Cd7Ir3 (space group Im-3m) / PBEsol / density of states within about 0.4 eV of the Fermi level 0.500 states/eV per atom
C4H5N2O3P (space group P21/c), at a pressure of 2 GPa / r2SCAN+D3(BJ) / volume 9.1 Å³/atom; vs measured: C4H5N2O3P (P21/c) at ambient pressure: volume 10.90 Å³/atom (293 K, diffraction)